First-principles data

rock-salt YS (#225) by GGA-PBEsol => average DOS within approximately ±0.2 eV of the Fermi level 0.440 states/eV per atom, average Fermi velocity 8.951 10⁵ m/s, arithmetic mean of the Voigt and Reuss shear moduli 47.32 GPa, Young's modulus E in the Hill approximation 123.2 GPa, single-crystal elastic constant C11 256.7 GPa, single-crystal elastic constant C12 27.36 GPa; vs experiment: shear modulus = 48.9 GPa (from the elastic constants, on a single crystal), Young's modulus = 125.5 GPa (single crystal, isotropic average of ultrasonic single-crystal elastic constants), C11 = 250 GPa, C12 = 20 GPa
Mn2B2Ga (#65) by r2SCAN-L => average DOS within approximately ±0.2 eV of the Fermi level 0.469 states/eV per atom, spin polarisation in the vicinity of the Fermi level 40.49 %, highest spin magnetic moment among all atomic sites 0.478 μB
SnTe2 (#186) by optB88-vdW (remark: doubtful: it relaxed to a cell whose proportions differ from the given one's by over 8%) => average DOS within approximately ±0.2 eV of the Fermi level 0.616 states/eV per atom
PtZr3Hf3Sb2 (#189) by MS0 => average DOS within approximately ±0.2 eV of the Fermi level 0.595 states/eV per atom
Nb2Fe2In (P4/mbm) by GGA-PBEsol => average DOS within approximately ±0.2 eV of the Fermi level 0.825 states/eV per atom
NiPt3Te4 (Fmmm), +1% biaxial strain in the (001) plane by WC => average DOS within approximately ±0.2 eV of the Fermi level 0.290 states/eV per atom
PdV2Ta6 (#71), [010] axis strained by +1.5%, remaining dimensions unchanged by r²SCAN => average DOS within approximately ±0.2 eV of the Fermi level 0.870 states/eV per atom, ΔE vs. the undeformed cell 3.566 meV/atom, σ_uniaxial (tensile > 0) 4.366 GPa
Sn2CuPd2Ni3 (#6) by HSEsol => average DOS within approximately ±0.2 eV of the Fermi level 0.370 states/eV per atom
SnHf2S4Te2 (#156), ε_biax = -2.4% in the (0001) plane, all other strains zero by rev-vdW-DF2 => average DOS within approximately ±0.2 eV of the Fermi level 0.380 states/eV per atom, ΔE vs. the undeformed cell 11.38 meV/atom, average in-plane stress (tensile positive) -2.622 GPa
ReKF6 (#225) by GGA-PBEsol (remark: doubtful: the average over energy may be far from the value at the Fermi level itself, and can even change the other way) => average DOS within approximately ±0.2 eV of the Fermi level 1.020 states/eV per atom
AlTi5ZrSb2 (#38) by r2SCAN-L => average DOS within approximately ±0.2 eV of the Fermi level 0.474 states/eV per atom
AlAu6La2 (#164) by HSE (remark: doubtful) => average DOS within approximately ±0.2 eV of the Fermi level 0.349 states/eV per atom
AgLi4 (#87) by GGA-PBEsol => average DOS within approximately ±0.2 eV of the Fermi level 0.395 states/eV per atom
FeW2B2 (#127), uniaxial strain ε = +0.5% along [001] by TPSS => average DOS within approximately ±0.2 eV of the Fermi level 0.448 states/eV per atom, spin polarisation in the vicinity of the Fermi level -34.86 %, highest spin magnetic moment among all atomic sites 1.609 μB, ΔE vs. the undeformed cell 0.299 meV/atom, σ_uniaxial (tensile > 0) 1.786 GPa
VZrCaSrO6 (#216) by TPSS => average DOS within approximately ±0.2 eV of the Fermi level 0.310 states/eV per atom, spin polarisation in the vicinity of the Fermi level 99.30 %, highest spin magnetic moment among all atomic sites 0.904 μB
Sn2CoFe4 (#166), under an applied pressure of 3 GPa by SCAN+rVV10 => average DOS within approximately ±0.2 eV of the Fermi level 0.453 states/eV per atom, spin polarisation in the vicinity of the Fermi level -31.23 %, highest spin magnetic moment among all atomic sites 2.789 μB